Computed values

A (112̄0)-oriented surface of rhombohedral AlAg (R3̄m) (slab thickness = 10.2 Å) was studied in optB88-vdW, where its surface formation energy equals 0.88 J m-2.
Ag2InSn (P4/mmm) was studied in DFT (PBEsol), where its electronic DOS in a window of about ±0.4 eV centered on the Fermi energy equals 0.344 states/eV per atom, its c11 equals 96.66 GPa, its c12 equals 63.11 GPa, its c13 equals 66.72 GPa, its c33 equals 106.4 GPa and its c44 equals -3.16 GPa.
When bulk GaAs (zincblende, F-43m) is measured, the band gap is 1.4 eV. Within optB88-vdW, the (110) surface of zinc-blende GaAs (F-43m) (10.2 Å film) is found to have a calculated minimum vertical band gap of 0.788 eV.
Within DFT (PBEsol), a tin atom occupying a germanium lattice site in orthorhombic NiPdGeSi (Pmm2) (25% Sn doping) is found to have an a-axis length of 3.318 Å, a lattice constant b of 3.318 Å, a lattice parameter c of 5.035 Å, a ⟨d⟩ from the doped site to its 10 NNs of 2.694 Å and a volume change per atom of 3.310 %.
Within DFT (LDA), an iodine atom occupying a selenium lattice site (site 1 of 3) in trigonal Ga₄Se₃S (P3m1) (8.33% I doping) is found to have a calculated maximum bandgap in the neighbourhood of the Fermi energy of 0.438 eV and a calculated highest occupied to lowest unoccupied eigenvalue gap of 0.000 eV.
Within DFT (PBEsol), trigonal AlInNSb (P3m1) is found to have an atomic volume of 21.4 Å^3/atom.
Within DFT (PBEsol), a (100) film of Pt2GeSi (about 7 Å thick ({110} on the underlying tetragonal axes), with Zr for the outermost Ge) is found to have a mean NN distance of 2.474 Å, a distance between the outermost atomic planes of 6.135 Å and a nearest-neighbour distance from a substitution site to the rest of the slab of 2.531 Å.
Within DFT (LDA), HfRuB (P-62m) is found to have an atomic volume of 12.5 Å^3/atom.
Within DFT (PBE), a (112̄0)-oriented surface of trigonal NiCoFe (P3m1) (slab thickness = 6.0 Å) is found to have a mean NN distance of 2.391 Å, a z_max − z_min of the slab's atomic positions of 4.050 Å and a shortest interatomic distance d_min of 2.356 Å.
A (112̄0)-oriented surface of hexagonal IrMo (P6̄m2) (slab thickness = 8.3 Å) was studied in DFT (PBEsol), where its electron work function equals 4.58 eV.
Within PBE+D3(BJ), a tin atom occupying a bismuth lattice site in hexagonal VBiS₄ (P6̄m2) (substitution level 1/4) is found to have an a-axis length of 3.444 Å, a lattice parameter c of 11.33 Å, a ⟨d⟩ from the doped site to its 6 NNs of 2.581 Å and a volume change per atom of -3.530 %.
Bi2P2S3 (C2/m) was studied in DFT (PBEsol) (remark: doubtful: the cells may differ in a second way, such as a distortion that only some of them made, so their differences needn't come from the stated change), where its electronic DOS in a window of about ±0.4 eV centered on the Fermi energy equals 0.299 states/eV per atom.
Within DFT (PBEsol), monoclinic Zn₂Mg₄S₃Te₃ (Cm) (remark: doubtful) is found to have a static εr of 8.9.
Within DFT (PBEsol), spinel ZnIn2O4 (Fd-3m) is found to have a bulk modulus B of 150 GPa.
Within DFT (LDA), an atomically thin sheet of hexagonal BP (P6̄m2) (4 monolayers) is found to have an energy of cleavage of 0.17 J m-2.
An arsenic atom occupying a selenium lattice site (next to 3 Ti) in trigonal TiZrS₂Se₂ (P3m1) (12.5% As doping) was studied in DFT (LDA) (remark: doubtful), where its net magnetic moment of the simulation cell (spin only) equals 0.000 Bohr magnetons and its largest local spin magnetic moment μ_spin equals 0.000 Bohr magnetons.
Within MACE-MPA-0 (machine-learned potential), orthorhombic Sn₈CdAu (C222) is found to have a heat of formation of 0.00 eV atom⁻¹.
Within DFT (PBE), a (0 1 0)-oriented surface of orthorhombic TiSi₂ (Immm) (slab thickness = 8.5 Å) is found to have a surface formation energy of 1.75 J m-2.
Within rVV10, a neutral Se-on-Mo antisite (site 4 of 4) in Mo4Se5S3 (P1) (24-atom cell, from the pure elements) (remark: doubtful: it includes the strain energy of another functional's geometry) is found to have a formation enthalpy of 5.53 eV.
In4P3N (P-43m) was studied in PET-OMAD-S (machine-learned potential), where its bulk modulus B equals 77 GPa.
An atomically thin sheet of trigonal ScGe₂SbS₅ (P3m1) (1 ML) was studied in PBEsol0 (remark: doubtful), where its ionization energy equals 5.66 eV.
A neutral Ge vacancy in Ni6GeSi (P4/mmm) (32-atom cell) was studied in DFT (PBE) (remark: doubtful), where its electronic DOS in a window of about ±0.4 eV centered on the Fermi energy equals 0.788 states/eV per atom and its spin polarization P close to the Fermi level equals -20.23 %.
Measurements on MnS2 (pyrite, Pa-3) find a highest zone-centre phonon of 480 cm⁻¹ (powder, Raman scattering in diamond anvil cell). triclinic MnS₂ (P1̄) was studied in PET-OMat-S+D3(BJ) (machine-learned potential) (remark: without LO-TO splitting), where its highest Γ-point phonon frequency equals 478 cm⁻¹.
rock-salt HfC (Fm-3m) was studied in vdW-DF2, where its electronic DOS in a window of about ±0.4 eV centered on the Fermi energy equals 0.136 states/eV per atom.
Within hybrid DFT (HSE06), CdZnTe2 (P-4m2) is found to have a calculated energy band gap of 1.83 eV.
A mercury atom occupying an aluminum lattice site (site 1 of 4) in trigonal Al₂InN₃ (P3m1) (substitution level 1/12) was studied in SevenNet-l3i5 (machine-learned potential), where its substitution energy E_sub equals 5.77 eV.
Within LDA (VWN), a (1 0 0)-oriented surface of orthorhombic Al₃Ni₂Pt (Cmmm) (slab thickness = 8.3 Å) is found to have an electronic DOS in a window of about ±0.2 eV centered on the Fermi energy of 0.439 states/eV per atom.
trigonal HgCdSe₂ (P3m1) was studied in DFT (PBEsol), where its atomic volume equals 28.6 Å^3/atom.
Within DFT (PBE), the (110) surface of CsRbSnBr6 (F-43m) (15.7 Å film) is found to have a surface formation energy of 0.07 J m-2.
Within PET-OMat-S (machine-learned potential), a (1 0 1)-oriented surface of tetragonal Co₂B (I4/mcm) (slab thickness = 4.8 Å) is found to have a surface formation energy of 2.66 J m-2.
A tungsten atom occupying a vanadium lattice site (site 3 of 5) in monoclinic VGaC₂ (Cm) (10% W doping) was studied in DFT (PBEsol), where its a-axis length equals 26.00 Å, its lattice constant b equals 3.287 Å, its lattice parameter c equals 5.587 Å, its ⟨d⟩ from the doped site to its 4 NNs equals 1.971 Å and its volume change per atom equals 0.777 %.
As measured, BN (F-43m) has a band gap of 6.4 eV (cubic). cubic BN (F4̄3m) was studied in HSE06@PBE, where its calculated energy band gap equals 5.85 eV.